Computed values

According to GGA-PBEsol, InGa2Al3As6 (P3m1) has a volume of 23.7 Å3/atom.
According to PET-MAD-S 1.6 (machine-learned potential), O8 Pb1 Si1 Sn2 (Imm2, orthorhombic) has a volume of 11.5 Å3/atom.
At the r²SCAN-L level, Al1 B1 N2 (P4̄m2, tetragonal) (at 7.5 GPa) shows a volume of 7.9 Å3/atom.
At the PET-OMAD-S (machine-learned potential) level, Ba2 Bi1 O6 Sb1 (R3̄, rhombohedral) (biaxial ε∥ = +2%, (0001) plane) shows a volume of 16.0 Å3/atom. Measurements on unstrained Ba2 Bi1 O6 Sb1 (R-3) find a volume of 15.66 Å³/atom (diffraction).
At the r²SCAN level, ordered In₀.₅Ga₀.₅As₀.₅P₀.₅ (P4̄m2, tetragonal) shows a volume of 24.2 Å3/atom.
At the PET-OMat-S (machine-learned potential) level, B6 Sc1 V2 (P6/mmm, hexagonal) shows a volume of 8.5 Å3/atom.
At the HISS+SOC level, Ba2AlSbO6 (Fm-3m) shows a volume of 12.4 Å3/atom.
According to r²SCAN+SOC, Ba1 Cd3 S4 (P4/mmm, tetragonal) (at 2 GPa) has a volume of 23.2 Å3/atom.
According to r²SCAN, C2 Ge3 Ta2 Zr3 (Fmmm, orthorhombic) has a volume of 16.7 Å3/atom.
At the PET-OMat-S (machine-learned potential) level, HfAl5 (Cmmm) (+2% uniaxial strain along [001]) shows a volume of 17.1 Å3/atom.
According to GGA-PBEsol, Mg4 Sc1 Sr1 (F4̄3m, cubic) (ε_[110] = +0.8%, uniaxial) has a volume of 26.4 Å3/atom.
At the r²SCAN level, Au4 Ba2 Cd2 Li1 Zn1 (C222, orthorhombic) shows a volume of 24.6 Å3/atom.
At the optB88-vdW level, Br2 Ge1 I1 (C2/m, monoclinic) (at 2 GPa) shows a volume of 33.3 Å3/atom.
At the r²SCAN level, Al3 As2 Sb1 (I4̄m2, tetragonal) shows a volume of 25.0 Å3/atom.
According to SevenNet-l3i5 (machine-learned potential), InAl3P3As (Pmm2) (+0.75% biaxial strain in the (001) plane) has a volume of 23.0 Å3/atom.
At the r²SCAN+rVV10 level, Hg1 I4 Mg2 (R3̄m, rhombohedral) shows a volume of 34.9 Å3/atom.
According to HSE12, Ga1 Y1 Zn1 (P6₃mc, hexagonal) (at 8 GPa) has a volume of 18.5 Å3/atom.
At the LDA level, Zn2SSe (P-4m2) shows a volume of 19.9 Å3/atom.
According to r²SCAN, Ag2 Li2 P2 Sr1 (R3̄m, rhombohedral) has a volume of 18.6 Å3/atom.
According to MS-PBEl, O8 Sc1 V2 Y1 (I4̄, tetragonal) (biaxial ε∥ = +0.75%, (001) plane) has a volume of 11.5 Å3/atom.
At the GGA-PBEsol level, Sn1 Ti2 (P6₃/mmc, hexagonal) (at 12 GPa) shows a volume of 16.3 Å3/atom. Experimentally, Sn1 Ti2 (P63/mmc) at ambient pressure has a volume of 17.81 Å³/atom (diffraction).
At the PBEsol0 level, InAl4PAs4 (Cm) shows a volume of 22.9 Å3/atom.
According to PET-OMAD-S+D3(BJ) (machine-learned potential), Co1 O4 P1 (C2/m, monoclinic) has a volume of 9.3 Å3/atom.
According to MS1, ordered Ga₀.₅Al₀.₅P₀.₂₅Sb₀.₇₅ (Fmm2, orthorhombic) has a volume of 26.9 Å3/atom.
According to PET-OMat-S (machine-learned potential), Ca2 F6 Mg1 (P3̄1m, trigonal) has a volume of 14.0 Å3/atom.
At the LDA level, Ga2 Lu1 Sr1 Zn2 (P3̄m1, trigonal) shows a volume of 20.3 Å3/atom.
At the r²SCAN level, C1 Ge3 Si2 Sn1 Zr1 (Cm, monoclinic) shows a volume of 20.2 Å3/atom.
According to r²SCAN, Ag3 Cu1 (Pmm2, orthorhombic) has a volume of 16.0 Å3/atom.
According to SevenNet-l3i5 (machine-learned potential), ordered Pb₂HgSe₁.₅Te₁.₅ (Cm, monoclinic) has a volume of 31.7 Å3/atom.
According to r²SCAN+SOC, L10 ZnPt has a volume of 14.1 Å3/atom. In experiments on ZnPt (P4/mmm), the volume is 14.40 Å³/atom (diffraction).
At the GGA-PBEsol level, As3 B2 In2 P1 (Cm, monoclinic) shows a volume of 19.3 Å3/atom.
At the GGA-PBEsol level, Li1 Nb1 Se3 (R3c, rhombohedral) shows a volume of 21.5 Å3/atom.